MEAM (force field) run on monoclinic Ni1 V1 in P21/m, -0.8% [010] uniaxial strain finished: atomic volume = 12.4 Å^3/atom
r2SCAN run on trigonal Hg5 Mg1 Se4 Te2 in P3m1, (0001) plane strained biaxially by -1% finished: atomic volume = 30.7 Å^3/atom
PBEsol run on hexagonal B2 Ca1 Co3 in P6/mmm finished: atomic volume = 10.4 Å^3/atom
r2SCAN run on monoclinic Cu2 O4 Si1 Zn1 in C2/m finished: atomic volume = 10.3 Å^3/atom
r2SCAN run on orthorhombic Ag1 In1 Ni1 Pd1 in Pmmm finished: atomic volume = 15.5 Å^3/atom
r2SCAN run on V4ReCu3As4 in I4mm finished: atomic volume = 14.4 Å^3/atom
HSE06+D3(BJ) run on monoclinic C2 Cl4 S2 in P21/c, under an applied pressure of 1.5 GPa finished: atomic volume = 19.7 Å^3/atom
MACE-MPA-0 (machine-learned potential) run on tetragonal Mg1 Pt2 Sr1 Zr1 in I-4m2 finished: atomic volume = 23.5 Å^3/atom
PBEsol run on rhombohedral Cd2 Te7 Zn5 in R3m finished: atomic volume = 29.6 Å^3/atom
PBEsol run on trigonal O2 Sc2 Te1 in P-3m1 finished: atomic volume = 15.5 Å^3/atom
HSE06 run on NiAu3 in P4/mmm, -4.5% biaxial strain in the (001) plane finished: atomic volume = 15.5 Å^3/atom
r²SCAN+D3(BJ) run on triclinic ordered AlTeBr0.5I0.5 in P1 finished: atomic volume = 36.0 Å^3/atom
HSE06 run on monoclinic molybdenum diarsenide in C2/m, (001) plane strained biaxially by -0.8% finished: atomic volume = 16.3 Å^3/atom [measured: unstrained MoAs2 (C2): volume 16.77 Å³/atom (diffraction)]
r2SCAN run on monoclinic ordered CsK0.5Rb0.5AuP in Pm finished: atomic volume = 32.6 Å^3/atom
SevenNet-l3i5 (machine-learned potential) run on tetragonal La1 N1 Si2 Ti2 in I4/mmm finished: atomic volume = 17.4 Å^3/atom
r²SCAN+rVV10 run on orthorhombic Cr3 Mo1 W2 in Amm2 finished: atomic volume = 13.6 Å^3/atom
HSE06 run on trigonal Cd1 Mg1 Se3 Zn1 in P3m1 finished: atomic volume = 26.1 Å^3/atom
PBEsol run on tetragonal Al2 Mg2 Ni3 Pd1 in I4mm finished: atomic volume = 13.3 Å^3/atom
SevenNet-0 (machine-learned potential) run on orthorhombic Pt1 Rh5 in Cmmm finished: atomic volume = 14.5 Å^3/atom
r2SCAN run on CoNi5 in P-6m2 finished: atomic volume = 10.6 Å^3/atom
HISS run on orthorhombic Al2 Mo3 V6 Zn1 in Immm finished: atomic volume = 13.8 Å^3/atom
BEEF-vdW run on NbPt2Se3Te3 in P3m1 finished: atomic volume = 25.9 Å^3/atom
HISS run on orthorhombic Ag2 Ga1 Pd1 in Fmmm finished: atomic volume = 16.4 Å^3/atom
PBEsol run on HfCuZn in P-6m2 finished: atomic volume = 15.3 Å^3/atom